{"compound": "zinc blende copper(I) chloride", "space_group": "F-43m, No. 216", "system": "under biaxial strain of +0.75% in the (110) plane", "method": "DFT (PBE)", "computed bandgap energy [eV]": 0.50, "measured": "unstrained CuCl (F-43m): band gap 3.4 eV (0 K)"}
{"compound": "Mo2STe3", "space_group": "P3m1, No. 156", "method": "HSE06@PBE", "computed bandgap energy [eV]": 0.77}
{"compound": "zinc-blende CdS", "space_group": "F-43m", "system": "+1.5% uniaxial strain along [001]", "method": "B3LYP", "computed bandgap energy [eV]": 2.35, "measured": "unstrained CdS (zincblende, F-43m): band gap 2.53 eV (300 K, direct)"}
{"compound": "SiSn", "space_group": "P63mc, No. 186", "method": "HSE06@PBE", "computed bandgap energy [eV]": 0.61}
{"compound": "rock salt titanium carbide", "system": "pressure: 3 GPa", "method": "revTPSS", "computed bandgap energy [eV]": 0.00}
{"compound": "MgGeSn4O6", "space_group": "P4mm, No. 99", "system": "pressure: 1.5 GPa", "method": "HSE06@PBE", "computed bandgap energy [eV]": 0.90}
{"compound": "Cd2Zn2S3Se", "space_group": "P3m1", "method": "GW (G0W0@PBE)", "computed bandgap energy [eV]": 1.59}
{"compound": "TiZrBiKO6", "space_group": "Cm, No. 8", "method": "PBE0", "computed bandgap energy [eV]": 5.03}
{"compound": "BiBa4As", "space_group": "Cmcm, No. 63", "system": "under biaxial strain of +0.75% in the (100) plane", "method": "DFT (PBE)", "computed bandgap energy [eV]": 0.00}
{"compound": "Janus SnSSe", "space_group": "P3m1, No. 156", "method": "GW (G0W0@LDA)", "computed bandgap energy [eV]": 1.14, "measured": "SnSSe (alloy, P-3m1): band gap 1.59 eV (nanostructure, diffuse reflectance)"}
{"compound": "Al2Ni9Pd", "space_group": "P4/mmm, No. 123", "method": "rSCAN", "computed bandgap energy [eV]": 0.00}
{"compound": "Zn5S2Se2Te", "space_group": "I-4m2, No. 119", "system": "uniaxial [001] strain of +2%", "method": "SCAN", "computed bandgap energy [eV]": 1.50}
{"compound": "AlIn2PAs2", "space_group": "Cm, No. 8", "method": "HSE06@PBE", "computed bandgap energy [eV]": 1.09}
{"compound": "TiZrSr2O6", "space_group": "Pmm2, No. 25", "system": "in the unit cell of Ba2ZrTiO6", "method": "HSE06 hybrid DFT", "computed bandgap energy [eV]": 3.98}
{"compound": "Ta2Zn4O9", "space_group": "P-3c1, No. 165", "system": "under biaxial strain of +3% in the (10-10) plane", "method": "DFT-LDA", "computed bandgap energy [eV]": 3.06}
{"compound": "low quartz (silica)", "system": "under biaxial strain of -4.5% in the (0001) plane", "method": "GLLB-SC", "computed bandgap energy [eV]": 9.97, "measured": "unstrained SiO2 (α-quartz, P3121): band gap 8.9 eV"}